Computed values

TaPbS2 (space group P63/mmc) by r²SCAN → formation energy -1.01 eV per atom
arsenious sulfide, two-dimensional crystal, +2% uniaxial strain in its plane, at right angles to a shortest lattice vector by PBEsol+D3 → theoretical VBM–CBM gap 1.79 eV
ordered Ga0.25Al0.75P0.5Sb0.5 (space group P-4m2, #115), +2% biaxial strain in the (001) plane by PBE → strain perpendicular to the (001) plane -2.033 %
dilithium metasilicate (space group Cmc21, #36) by PBEsol → volume per atom 9.8 Å3/atom [measured: volume = 9.84 Å³/atom (diffraction)]
zircon-type BNbO4 by PBE → hole eff. mass (directional harmonic avg.) 1.903 m_e
PbSi3O8 (space group Cmmm, #65) by MACE-MPA-0 (machine-learned potential) → formation energy -2.16 eV per atom
YSc2InN4 (space group Pmm2, #25), +2.4% biaxial strain in the (001) plane by PBE → ΔE vs. the undeformed cell 16.23 meV atom⁻¹, average in-plane stress (tensile positive) 8.652 GPa
ordered Si0.5Sn0.5 (space group F-43m, #216) by RPBE (remark: doubtful: the gap is so narrow that the bands may be inverted) → hole eff. mass (directional harmonic avg.) 0.048 m_e
SnSSe, two-dimensional crystal, +1.5% uniaxial strain in its plane, at right angles to a shortest lattice vector by rev-vdW-DF2 → CBM effective mass 0.36 m_e
LuInAl2O6 (space group Cm, #8) by PBE → theoretical VBM–CBM gap 3.08 eV
ordered Sc0.625Al0.375N (space group R-3m, #166), at 4 GPa by LDA (remark: doubtful: the gap is so narrow that the bands may be inverted) → hole eff. mass (directional harmonic avg.) 0.440 m_e
Zn5SSe4 (space group I-4m2) by PET-OMAD-S (machine-learned potential) → volume per atom 21.7 Å3/atom
PbSrZrSnO6 (space group F-43m), on the lattice of BaSrZrSnO6 by HSE06@PBE → theoretical lowest direct band-gap energy E_dir 4.700 eV
LiMnCu2F7 (space group P-1, #2) by PBE+U → volume per atom 12.8 Å3/atom
LiScO2 (space group P41212) by r²SCAN → formation energy -3.08 eV per atom
CuGe2Zn3O6 (space group P4mm, #99), at 3 GPa by MS2 (remark: doubtful) → electronic density of states near the Fermi level (within about 0.4 eV) 0.144 states/eV per atom
Fe2CoMn (space group P2/m, #10) by LDA → magnetization M 1.66 μB/atom
Cu2Co3Ni3 (space group P4mm) by SevenNet-l3i5 (machine-learned potential) → Hill-averaged shear modulus G_H 80.84 GPa, Hill-averaged Young's modulus 215.1 GPa, elastic stiffness constant C11 269.8 GPa, elastic stiffness constant C12 190.8 GPa, elastic stiffness constant C13 180.2 GPa, elastic stiffness constant C33 263.9 GPa
ordered Sn0.5Ge0.125Si0.375 (space group Pmm2, #25) by PBE → volume per atom 28.3 Å3/atom
bcc elemental iron (space group Im-3m, #229) by r²SCAN → magnetization M 2.61 μB/atom [measured: saturation moment per atom = 2.22 μB (from saturation magnetisation)]
Fe5Pt3Ni2 (space group P4/mmm, #123) by PBEsol → lattice parameter a 2.631 Å, c lattice constant 17.95 Å, ρ 13.12 g/cm^3, mean nearest-neighbour distance 2.557 Å, shortest bond length from Ni to its first coordination sphere 2.479 Å, maximum distance from Ni to its first-shell neighbors 2.631 Å
8H-carborundum, -0.8% uniaxial strain along [1-100] by PBE → volume per atom 10.4 Å3/atom [measured: unstrained SiC (8-layer polytype, P63mc): volume = 10.34 Å³/atom (diffraction)]
Sc2GaAl3N6 (space group Cm), +0.5% uniaxial strain along [100] by PBEsol → volume per atom 9.6 Å3/atom
Pt3Ni3GeSi2 (space group I-4m2, #119), +0.75% biaxial strain in the (001) plane by PET-OMat-S (machine-learned potential) → volume per atom 14.7 Å3/atom